According to HSE06, MgMnRh2 (Fm-3m) (remark: not the ground state) has a N(E) within ~0.2 eV of E_F of 0.420 states/eV per atom, a near-E_F spin polarization of 18.38 % and a highest spin magnetic moment among all atomic sites of 4.209 μB.
According to optB88-vdW, ordered AlP0.25As0.75 (Amm2) (lattice parameters set to Ga4PAs3 values) has a theoretical VBM–CBM gap of 1.51 eV.
According to r2SCAN, Ag5Cu3 (P2/m) has an atomic volume of 15.1 Å³/atom.
At the rev-vdW-DF2 level, MoCoIrGe (F-43m) shows a theoretical VBM–CBM gap of 0.00 eV.
According to AM05, Nb3Au2 (I4/mmm) (remark: doubtful: it includes the strain energy of another functional's geometry) has a ΔH_f of -0.18 eV atom⁻¹.
At the LDA level, Mn2FeCoNi2 (P3m1) (+4.5% shear, axes [11-20] and [1-100]) shows a N(E) within ~0.2 eV of E_F of 1.577 states/eV per atom, a near-E_F spin polarization of -21.70 % and a highest spin magnetic moment among all atomic sites of 2.969 μB.
According to PBEsol+DMFT, Pd6NiAg (P4/mmm) has a largest screened d-shell local moment in the paramagnetic phase of 0.863 μB and a largest instantaneous d-shell magnetic moment of 1.049 μB.
According to rVV10, V5MnFe4 (P4/mmm) has a N(E) within ~0.2 eV of E_F of 1.175 states/eV per atom, a shear modulus (VRH average) of 75.84 GPa, a VRH-averaged elastic modulus E of 203.6 GPa, an elastic modulus C11 of 313.3 GPa, an elastic modulus C12 of 164.0 GPa and an elastic modulus C13 of 172.1 GPa.
According to MS0, Mn2Cd5Ga (Pbam) (on the lattice of Mn2Zn5Ga) has a net magnetic moment μ of 0.73 μB per atom.
According to r2SCAN, Ca2Pt2Al (Immm) (-0.75% [001] uniaxial strain) has a N(E) within ~0.2 eV of E_F of 0.380 states/eV per atom, a total energy per atom referenced to zero strain of 0.357 meV/atom and a uniaxial stress (tension positive) of -0.702 GPa.
At the TASK level, calcium thioaluminate (I422) (-0.8% [100] uniaxial strain) shows an average electron effective mass of 0.54 m_0.
According to SevenNet-l3i5 (machine-learned potential), TiVNi8 (Pmmm) has an atomic volume of 11.4 Å³/atom.
According to PET-OMat-S+D3(BJ) (machine-learned potential), Ba2MgF6 (I4/mmm) has an atomic volume of 15.2 Å³/atom.
At the r2SCAN level, PtAgO2 (P2/m) shows a bulk modulus of 141 GPa.
At the AM05 level, Fe8Co4GaGe3 (P-43m) shows a N(E) within ~0.4 eV of E_F of 0.749 states/eV per atom, a near-E_F spin polarization of -10.21 % and a highest spin magnetic moment among all atomic sites of 2.650 μB.
According to PET-OMAD-S (machine-learned potential), ZnPb2S2Se (C2) (on the lattice of ZnHg2S2Se) has a shear modulus (VRH average) of 20.81 GPa, a VRH-averaged elastic modulus E of 55.82 GPa, a ν_VRH of 0.341, an aggregate compressional wave velocity V_P of 3.341 km/s, a polycrystalline shear wave velocity of 1.640 km/s and a Debye temperature Θ_D from the average sound velocity of 194.8 K.
At the MVS level, Ba2LuWO6 (P4/mmm) (-2% [100] uniaxial strain) shows a N(E) within ~0.2 eV of E_F of 0.135 states/eV per atom.
According to GW (G0W0 from r2SCAN), GaAlBP3 (Cm) has a theoretical VBM–CBM gap of 1.74 eV.
At the r2SCAN level, Ca4Ir2Ni2AlGa (C2) shows a N(E) within ~0.2 eV of E_F of 0.519 states/eV per atom.
At the r2SCAN0 level, ordered MoTe0.25S1.75 (R3m) shows a theoretical lowest direct bandgap of 2.770 eV.
According to PET-OMAD-S (machine-learned potential), cubic cesium lead chloride (+3% [110] uniaxial strain) has an atomic volume of 35.7 Å³/atom. When unstrained CsPbCl3 (Pm-3m) is measured, the volume is 35.22 Å³/atom (diffraction).
According to r2SCAN, PtAg (R-3m) (ε_biax = -0.5% in the (0001) plane) has a strain perpendicular to the (0001) plane of 0.487 %.
At the r2SCAN level, Pt2Pd2Co5 (C2/m) shows a theoretical VBM–CBM gap of 0.00 eV.
At the PBEsol level, Fe2Li6CuAg (Cm) shows a net magnetic moment μ of 0.46 μB per atom.
At the LDA level, Zn2OCl2 (Fddd) (+1.5% [001] uniaxial strain) shows an average electron effective mass of 0.29 m_0.
According to optB88-vdW, Ti3Pt (Pm-3n) has a N(E) within ~0.2 eV of E_F of 1.303 states/eV per atom.
At the PBEsol level, Pd4Cu (I4/m) shows an atomic volume of 14.0 Å³/atom.
According to PBEsol, Ir2GaB2 (I4/mmm) has an atomic volume of 11.3 Å³/atom.
At the PBEsol level, Sc2CoIn (P4/mmm) shows a lattice constant a of 3.158 angstrom, a c of 7.319 angstrom, a theoretical density of 5.998 g/cm^3 and an average nearest-neighbor distance of 2.793 angstrom.
According to revTPSS, BaMgBiF (P4/nmm) (remark: doubtful: it includes the strain energy of another functional's geometry) has a ΔH_f of -1.90 eV atom⁻¹.
At the rVV10 level, ordered Cd0.75Mg0.25Se (R3m) shows a theoretical lowest direct bandgap of 0.617 eV.
At the PBEsol level, Fe5RhPt2 (P3m1) shows a ΔH_f of 0.10 eV atom⁻¹.